Y$_2$Se$_3$ (R$\bar{3}$m) by r2SCAN+rVV10 (remark: doubtful: it includes the strain energy of another functional's geometry) -> E$_f$ -2.1 eV per atom
La2PbSnO6 (R-3) by mBJ -> electron effective mass m* 0.81 m_e
TiSe$_2$, nanosheet, on the lattice of HfSe2 by hybrid DFT (HSE06) -> calculated lowest direct bandgap 0.894 eV
PbBr$_2$, nanosheet, +1.2% biaxial strain in its plane by DFT-PBEsol -> ⟨d$_{NN}$⟩ 3.032 Å, thickness between the outermost atoms 3.273 Å, shortest center-to-vertex distance in the Br coordination polyhedron 3.032 Å, first-shell Br bond distance (max.) 3.032 Å
Ga$_2$B$_3$N$_4$P (Imm2) by DFT (r2SCAN) -> electron effective mass m* 0.39 m_e
Cu$_2$InAlO$_4$ (P$\bar{3}$m1) by MACE-MPA-0 (machine-learned potential) -> C44 23.80 GPa
Cs$_2$ClBr (P4/mmm) by PET-MAD-S 1.6 (machine-learned potential) -> volume per atom 38 Å^3/atom
Ti$_2$CO$_2$ (I$\bar{4}$m2), -1.2% biaxial strain in the (110) plane by PET-OMat-S+D3(BJ) (machine-learned potential) -> volume per atom 12 Å^3/atom
ZrCl$_4$ (P2/c) by PBE+D3(BJ) (remark: without LO-TO splitting) -> highest Γ-point phonon frequency 396 cm^-1
ZnSiO$_3$ (C2/m), +2% uniaxial strain along [010] by DFT (r2SCAN) -> volume per atom 10 Å^3/atom [measured: unstrained ZnSiO3 (C2/c): volume 11.05 Å³/atom (diffraction)]
Nb$_4$C$_3$Si MAX phase by DFT (r2SCAN) -> DOS near E$_F$ (about ±0.4 eV) 0.385 states/eV per atom
perovskite-type RbNbO$_3$ (Amm2), +1% biaxial strain in the (001) plane by DFT-PBEsol -> strain energy E$_s$ 2.422 meV atom⁻¹, mean in-plane stress σ$_∥$ (positive = tensile) 3.119 GPa
Cs2LiLaI6 (Fm-3m) by DFT-PBE -> isotropic shear modulus μ (Hill approximation) 5.56 GPa, E$_{Hill}$ 14.50 GPa, C11 19.10 GPa, C12 9.07 GPa, C44 5.95 GPa
Mn$_2$Pd$_3$Ni$_3$ (P$\bar{4}$m2) by DFT-PBE -> E$_f$ -0.1 eV per atom
Sb$_2$WO$_6$ (Aea2), +4.5% biaxial strain in the (010) plane by DFT-PBEsol -> unit cell dimension a 5.553 Å, cell length b 15.99 Å, c lattice constant 5.664 Å, theoretical density 6.912 g/cm^3, ⟨d$_{NN}$⟩ 1.921 Å, shortest center-to-vertex distance in the Sb coordination polyhedron 2.030 Å [measured: unstrained Sb2WO6 (tungstibite, P21212): density 6.9 g/cm³ (single crystal)]
alpha-quartz SiO2 (P3221), at 1.5 GPa by GW (G0W0@PBE) -> calculated energy gap 9.0 eV [measured: SiO2 (quartz, P3121) at ambient pressure: band gap 9.0 eV (approximate)]
MnFePtNi (P4mm) by DFT-PBEsol (remark: doubtful: the average over energy may be far from the value at the Fermi level itself, and can even change the other way) -> DOS near E$_F$ (about ±0.2 eV) 0.758 states/eV per atom, spin polarization near the Fermi level -35.33 %
SrFe2ZrO6 (R32) by DFT (LDA) -> calculated lowest direct bandgap 0.733 eV
Ba$_2$TiTaO$_6$ (P4/mmm), +3.38% shear strain between [100] and [001] by DFT-PBE -> ⟨d$_{NN}$⟩ 2.175 Å, shortest center-to-vertex distance in the Ta coordination polyhedron 2.015 Å, first-shell Ta bond distance (max.) 2.037 Å
CuGaSe$_2$ (P6$_3$/mmc) by PBE+U -> volume per atom 24 Å^3/atom [measured: CuGaSe2 (I-42d): volume 21.76 Å³/atom (293 K, diffraction)]
PdNiSi$_2$ (Pmc2$_1$), -1.6% uniaxial strain along [100] by PET-MAD-S 1.6 (machine-learned potential) -> strain energy E$_s$ 0.850 meV atom⁻¹, σ$_{uniaxial}$ (tensile > 0) -1.257 GPa
Cd2HgTe3 (I-4m2) by LDA+U -> volume per atom 33 Å^3/atom
double perovskite Ba$_2$ScNbO$_6$ by HSEsol -> calculated lowest direct bandgap 4.216 eV
ReCo$_2$Si$_7$ (Cmcm) by DFT-PBE -> maximum site-projected spin moment 0.000 μ_B